Computed values

1. trigonal ordered HgSe0.5Te0.5 in P3m1, no. 156, +0.75% uniaxial strain along [1-100]: rev-vdW-DF2 volume 34 Å³/atom
2. monoclinic GaAuSe2 in C2, no. 5, on the lattice of AuInSe2: DFT (PBEsol) lowest optical phonon at the zone centre (negative if imaginary) 21.28 cm⁻¹
3. 2H-WS2: AK13 theoretical smallest direct gap 1.938 eV [experiment: smallest direct gap 1.97 eV (spectroscopic ellipsometry)]
4. GaAl5PAs5 in P3m1: HSE06 hybrid DFT lattice constant a 3.985 Å, lattice constant c 19.65 Å, density 3.749 g/cm³, mean distance to the nearest neighbour 2.435 Å
5. perovskite-type Rh3LaB: r2SCAN meta-GGA density of states within about 0.2 eV of the Fermi level 0.698 states/eV per atom
6. orthorhombic NiNbTi2 in Cmmm, no. 65: WC theoretical band gap 0.0 eV
7. rhombohedral MoV4 in R-3m, no. 166, at 8 GPa: r2SCAN meta-GGA volume 13 Å³/atom
8. tetragonal SnTiO4 in I-4m2, no. 119: LAK volume 13 Å³/atom
9. ZnCrF6 in R-3, -1.2% uniaxial strain along [0001]: HISS (remark: without LO-TO splitting) highest zone-center phonon 697 cm-1
10. tetragonal SnSi5 in I-4m2, no. 119, +3% uniaxial strain along [001], other dimensions held: WC energy relative to the unstrained cell 8.152 meV/atom, uniaxial stress, positive in tension 3.844 GPa
11. tetragonal NiMo in P4/mmm, no. 123: HISS volume 13 Å³/atom
12. trigonal Sn2Ge7Si3 in P3m1, no. 156: SG4 volume 24 Å³/atom
13. L12 Al3Ti in Pm-3m, no. 221: PET-OMat-S (machine-learned potential) volume 16 Å³/atom
14. cubic RhTa3 in Fm-3m, no. 225: DFT (PBEsol) theoretical band gap 0.0 eV [experiment: RhTa3 (A15, Pm-3n): band gap 0 eV (a metal, no gap)]
15. NbS2Cl2 in C2/m, on the lattice of NbSe2Cl2: r2SCAN+D3(BJ) lowest optical phonon at the zone centre (negative if imaginary) 84.00 cm⁻¹
16. rhombohedral AuBa2O2Cl in R-3m, no. 166, -1% biaxial strain in the (11-20) plane: r2SCAN meta-GGA static dielectric constant 8